Computed values

GeSi5N8 in Pm was studied in PET-MAD-S 1.6 (machine-learned potential), where its mean atomic volume equals 10.7 Å³ per atom.
Within DFT-PBE, RhCo3 in Cmmm (-0.8% biaxial strain in the (010) plane) is found to have a mean atomic volume of 11.8 Å³ per atom.
Within DFT-PBEsol, ordered Sn1.5Ge0.5C in I-4m2 (uniaxially strained by -0.75% along [110]) is found to have a mean atomic volume of 19.7 Å³ per atom.
Within MACE-MPA-0 (machine-learned potential), Ta2W in Fmmm is found to have a mean atomic volume of 17.4 Å³ per atom.
zinc blende MoN was studied in DFT-PBE, where its mean atomic volume equals 12.6 Å³ per atom. Measurements on MoN (P63mc) find a volume of 10.01 Å³/atom (diffraction).
ordered Hf0.5Zr0.5O2 in Pmmn (-3% equibiaxial strain in (001)) was studied in PET-MAD-S 1.6 (machine-learned potential), where its mean atomic volume equals 10.7 Å³ per atom.
NiCu2Zn in P4/mmm (-1.6% equibiaxial strain in (001)) was studied in DFT-PBEsol, where its mean atomic volume equals 11.3 Å³ per atom. Experiment gives unstrained NiCu2Zn (P4/mmm) a volume of 12.01 Å³/atom (diffraction).
MoSSe in P-6m2 was studied in GFN1-xTB (tight binding) (remark: doubtful: it relaxed to a cell whose proportions differ from the given one's by over 8%), where its mean atomic volume equals 19.0 Å³ per atom.
WZrSSe3 in P3m1 was studied in PBE+D3(BJ), where its mean atomic volume equals 21.2 Å³ per atom.
Within DFT-PBEsol, TiPtIr2Si4 in Pm is found to have a mean atomic volume of 14.8 Å³ per atom.
ordered Ta0.6Nb0.4N in Amm2 (-1% equibiaxial strain in (001)) was studied in DFT-r2SCAN, where its mean atomic volume equals 10.7 Å³ per atom.
HfMo3N4 in P-3m1 (-1.5% equibiaxial strain in (0001)) was studied in DFT-PBEsol, where its mean atomic volume equals 10.0 Å³ per atom.
Within DFT (LDA), SnGe6Pb in P3m1 is found to have a mean atomic volume of 25.5 Å³ per atom.
hexagonal close-packed Re (uniaxially strained by -0.8% along [1-100]) was studied in DFT-PBE, where its mean atomic volume equals 14.9 Å³ per atom. When unstrained Re (P63/mmc) is measured, the volume is 14.71 Å³/atom (diffraction).
TaVO4 in P21/c was studied in RPBE, where its mean atomic volume equals 11.5 Å³ per atom.
Ba2TaSnO6 in P4/mmm (+2.4% equibiaxial strain in (001)) was studied in DFT-PBEsol, where its mean atomic volume equals 15.0 Å³ per atom.
C15 ZrV2 in Fd-3m (-1.2% equibiaxial strain in (001)) was studied in AM05, where its mean atomic volume equals 16.0 Å³ per atom. When unstrained ZrV2 (Fd-3m) is measured, the volume is 17.23 Å³/atom (diffraction).
HgZnSSe in P4/mmm was studied in DFT-r2SCAN, where its mean atomic volume equals 20.2 Å³ per atom.
Within rSCAN, ordered Si0.375Ge0.625 in P-43m is found to have a mean atomic volume of 21.7 Å³ per atom.
SnO2 in C222_1 was studied in DFT-r2SCAN, where its mean atomic volume equals 22.7 Å³ per atom. In experiments on SnO2 (P42/mnm), the volume is 11.97 Å³/atom (diffraction).
Within r2SCAN+rVV10, Y3Sc2In3N8 in Cm is found to have a mean atomic volume of 13.1 Å³ per atom.
Within PET-MAD-S 1.6 (machine-learned potential), ordered Ga0.4Al0.6 in C2/m (-3.6% equibiaxial strain in (001)) is found to have a mean atomic volume of 15.9 Å³ per atom.
GeSnO4 in F-43m was studied in rigid-ion Morse (force field), where its mean atomic volume equals 24.7 Å³ per atom.
Within rigid-ion Morse (force field), GeO2 in P6_3/mmc is found to have a mean atomic volume of 20.8 Å³ per atom. In the lab, GeO2 (P42/mnm) shows a volume of 9.20 Å³/atom (diffraction).